First-principles data

D019 YMg3 (space group P6_3/mmc) | DFT-PBEsol (remark: without LO-TO splitting) | top optical phonon 254 cm⁻¹
orthorhombic Mg2ZnCdPt2O8 (space group Imm2), uniaxial strain ∥ [010]: +1% | DFT-r2SCAN | static permittivity 9.8
rhombohedral Cs3PS3 (space group R3m) | DFT-PBEsol (remark: without LO-TO splitting) | top optical phonon 440 cm⁻¹
monoclinic Li2ZnScInSe4S (space group Cm) | DFT-PBEsol | longitudinal speed of sound in a polycrystal 3.753 km/s | transverse speed of sound in a polycrystal 1.819 km/s | elastic Debye temperature 210.2 K
SrMgAl3 (space group I-4m2) | BEEF-vdW | volume 23.6 Å³ per atom
orthorhombic BaSrCu3O5 (space group Amm2) | r2SCAN+rVV10 | calculated band gap 0.00 eV
monoclinic AuPS2 (space group Cm) | rVV10 | volume 22.5 Å³ per atom
rhombohedral double perovskite Ba2BiTaO6, external pressure of 15 GPa | DFT-PBEsol | calculated smallest direct gap 2.155 eV [experimental value: Ba2BiTaO6 (R-3): band gap = 3.2 eV (film, 40 nm, optical absorption)]
trigonal GaAl3N3Sb (space group P3m1) | DFT-HSE06 | density of states within about 0.2 eV of the Fermi level 0.105 states/eV per atom
orthorhombic ReNbB2 (space group Amm2) | DFT-HSE06 | transverse speed of sound in a polycrystal 4.051 km/s | elastic Debye temperature 612.7 K
orthorhombic KLiO (space group Cmce) | PET-OMAD-S+D3(BJ) (machine-learned potential) | volume 13.4 Å³ per atom
TaNbN (space group P-3m1) | DFT-r2SCAN | resistivity from phonons at 300 K (in the basal plane) 22.22 μΩ cm | resistivity from phonons at 300 K (along c) 14.62 μΩ cm | electron-phonon coupling constant λ 0.591 | electrons' mean free path at 300 K 5.653 nm
rhombohedral Pb3CdSTe3 (space group R3m) | DFT-PBEsol | elastic Debye temperature 172.6 K
orthorhombic CdMgSeTe (space group I2_12_12_1) | DFT-PBEsol (remark: doubtful) | static permittivity 9.4
tetragonal Fe2PtPd (space group P4/mmm), +2.4% (001) biaxial strain | HLE17 | net moment 1.73 μB per atom
antiperovskite Sr3NSb, -1% (001) biaxial strain | HSE12s | calculated smallest direct gap 0.891 eV [experimental value: unstrained Sr3NSb (Pm-3m): band gap = 1.15 eV (powder, diffuse reflectance)]
monoclinic Si7C (space group Pm), at the lattice parameters of Ge7C | DFT-r2SCAN | calculated band gap 0.00 eV
In5GaAs3PSb2 (space group P1), -1.2% biaxial strain in the (010) plane | DFT-HSE06 | calculated band gap 0.36 eV
rhombohedral RbRhSe2 (space group R3m) | rev-vdW-DF2 | energy of formation -0.71 eV per atom
Mg2SSe (space group P3m1) | DFT-PBEsol | lowest optical phonon at the zone centre (negative if imaginary) 69.08 cm⁻¹ | mean lattice thermal conductivity at 300 K 14.05 W/(m K) | lattice thermal conductivity across the c axis at 300 K 15.36 W/(m K) | lattice thermal conductivity along the c axis at 300 K 11.42 W/(m K) | mean lattice thermal conductivity at 300 K with a single isotope of each element 14.83 W/(m K)
monoclinic KTlPdCl3Br (space group Pm) | DFT-PBEsol | calculated band gap 1.19 eV
CdHgZn2S4 (space group Cm), -0.75% uniaxial strain along [010] | GW (G₀W₀@HSE06) | calculated smallest direct gap 2.321 eV
tetragonal SrZn2InSi (space group I4mm) | PET-OMat-S (machine-learned potential) | volume 22.0 Å³ per atom
tetragonal AuB (space group P4/nmm), at the lattice parameters of IrB | DFT-r2SCAN | resistivity times mean free path, ρλ (along c) 6.172 10⁻¹⁶ Ω m²